Calculated properties

1. Zr$_{6}$FeSi$_{2}$ [P31m], neutral V$_\text{Si}$, 27-atom simulation cell: DFT (r2SCAN) mean outward displacement of first-shell atoms from the defect site 0.050 Å, maximum host-atom displacement 0.117 Å
2. CdIn$_{15}$Se$_{16}$ [P3m1]: HSE06+D3(BJ) (remark: doubtful) maximum local spin moment 0.065 μ_B
3. Y$_{3}$Sc$_{2}$In$_{2}$N$_{7}$ [R3m], Ca$_\text{Y}$ (site 1 of 3), 1 in every 9 substituted: r2SCAN+D3(BJ)-ATM energy of substitution 2.5 eV
4. Sr$_{2}$SbBr [R-3m], (11-20) face, 4.7 Å thick layer: HSE12 (remark: doubtful: it includes the strain energy of another functional's geometry) γ$_{surf}$ 0.5 J/m2
5. Ba$_{4}$PtAg$_{2}$ [P-1], neutral V$_\text{Ba}$ (next to 3 Ag and 2 Pt), 35-atom simulation cell: DFT-PBEsol electronic DOS in a window of about ±0.4 eV centered on the Fermi energy 0.620 states/eV per atom
6. Tl$_{2}$HSBr, thin film exposing the (100) face, ~12 Å thick, indexed on the ordered crystal's axes: DFT (LDA) ionization potential 5.1 eV
7. Cu$_{4}$TlS$_{3}$ [P4/mmm]: DFT (r2SCAN) a 3.857 Å, unit cell dimension c 9.413 Å; vs experiment: a = 3.864 Å (4 K, neutron powder diffraction)
8. Ge$_{5}$S$_{2}$Se$_{2}$Te [R3m]: PET-OMat-S (machine-learned potential) bulk elastic modulus 34 GPa
9. Na2ZnSiSe4 [I-4], (100) surface, 6.7 Å film: DFT-PBEsol ionization potential 5.6 eV
10. Co$_{3}$GaAl$_{2}$In [C2/m]: vdW-DF2 electronic DOS in a window of about ±0.4 eV centered on the Fermi energy 0.552 states/eV per atom, spin polarization around the Fermi energy 3.55 %, maximum local spin moment 0.310 μ_B
11. Mg$_{6}$ZnAl [P-6m2], Ge$_\text{Al}$, 1 in every 6 substituted: r2SCAN+SOC electronic DOS in a window of about ±0.4 eV centered on the Fermi energy 0.346 states/eV per atom
12. tetragonal NdCo2B2 [I4/mmm]: rMS-RPBEl electronic DOS in a window of about ±0.2 eV centered on the Fermi energy 0.434 states/eV per atom, spin polarization around the Fermi energy 6.60 %, maximum local spin moment 2.798 μ_B